First-principles data

We ran rev-vdW-DF2 on CdPb₂CuO₄ (space group P4mm) (at 1 GPa) (remark: doubtful) and found that its D(E) averaged from about 0.2 eV below to about 0.2 eV above EF is 0.206 states/eV per atom. When sinoite (Si₂N₂O) (+2.4% biaxial strain in the (001) plane, other dimensions held) is calculated with GW (G0W0 from PBEsol), the theoretical smallest direct gap is 6.673 eV. We ran PET-OMAD-S (machine-learned potential) on hexagonal Na3P (space group P63/mmc) and found that its GH is 14.62 GPa, its modulus of elasticity (Hill average) is 36.58 GPa, its elastic constant C11 is 48.01 GPa, its elastic constant C12 is 20.39 GPa, its elastic constant C13 is 6.09 GPa and its elastic constant C33 is 59.72 GPa. When SrGeO₃ (space group R32) is calculated with HSE03, the theoretical smallest direct gap is 2.838 eV. Experimentally, SrGeO3 (cubic perovskite, Pm-3m) has a smallest direct gap of 3.5 eV. When Sr2InSbN4 (space group C2/m) is calculated with PET-MAD-S 1.6+D3(BJ) (machine-learned potential), the lowest optical phonon frequency at Γ (imaginary shown as negative) is 105.5 cm-1. When Al₂GaNP₂ (space group P3m1) is calculated with HSE06 hybrid DFT, the theoretical band gap Eg is 0.2 eV. When HgBa₂CuO₄ (space group P4/mmm) (-1.5% biaxial strain in the (001) plane) is calculated with MACE-MPA-0 (machine-learned potential), the lowest optical phonon frequency at Γ (imaginary shown as negative) is 49.61 cm-1. When Zn₃Ga₂O₆ (space group R3m) is calculated with DFT-LDA (remark: doubtful: it includes the strain energy of another functional's geometry), the E_form is -1.8 eV per atom. We ran SevenNet-0 (machine-learned potential) on Sr3PbF8 (space group Pm-3m) and found that its bulk modulus is 63 GPa. When CdZnCl4 (space group C2/m) (+2.4% biaxial strain in the (100) plane) is calculated with PET-MAD-S 1.6+D3(BJ) (machine-learned potential), the strain energy Es is 7.124 meV atom⁻¹ and the average of the two in-plane principal stresses (tension taken as positive) is 2.015 GPa. When CdZnGa4O8 (space group F-43m) is calculated with GFN1-xTB (tight binding) (remark: without LO-TO splitting), the ω_max(Γ) is 530 cm-1. When MgAs₂O₅ (space group Cmcm) is calculated with PW91, the E_form is -1.3 eV per atom. When cristobalite-type BAsO4 (space group I-4) is calculated with DFT (PBEsol), the average volume per atom is 12 Å³ per atom. Experiment gives it a volume of 11.26 Å³/atom (diffraction). We ran GW (G0W0 from PBE) on Na₄Br₃Cl (space group Pm3̄m) and found that its theoretical smallest direct gap is 7.027 eV. We ran DFT-LDA on SnGeSi₆ (space group R3m) and found that its lowest optical phonon frequency at Γ (imaginary shown as negative) is 81.15 cm-1. When Na₂MgSe₂ (space group Ibam) (+1.2% uniaxial strain along [001]) is calculated with DFT-LDA, the electron effective mass is 0.20 m0. When anatase HfO₂ is calculated with HSE06@PBE, the theoretical smallest direct gap is 6.571 eV. Experiment gives HfO2 (phase not stated) a smallest direct gap of 5.9 eV. We ran r2SCAN meta-GGA on C₂Si₃ (space group C2/m) and found that its theoretical band gap Eg is 0.0 eV. We ran DFT (PBEsol) on Na₂SeO (space group P31m) (remark: doubtful: it includes the strain energy of another functional's geometry) and found that its E_form is -1.0 eV per atom. When Ni₂AuAg (space group C2/m) (spins alternating (001) planes) is calculated with DFT (PBE), the average volume per atom is 14 Å³ per atom. When Sr₂FeOsO₆ (space group P4/mmm) (P4/mmm order with 67% unlike pairs) is calculated with PET-OMat-S (machine-learned potential), the average volume per atom is 13 Å³ per atom. We ran SevenNet-0 (machine-learned potential) on NaMnH₃ (space group Pm3̄m) (+1.5% biaxial strain in the (111) plane) (remark: not the ground state) and found that its average volume per atom is 9 Å³ per atom. When α-cristobalite SiO₂ is calculated with HSE06@PBE, the theoretical band gap Eg is 7.6 eV. When SiO2 (phase not stated) is measured, the band gap is 9.0 eV (300 K). We ran DFT-LDA on rock-salt ScAs (space group Fm-3m) (remark: without LO-TO splitting) and found that its ω_max(Γ) is 254 cm-1.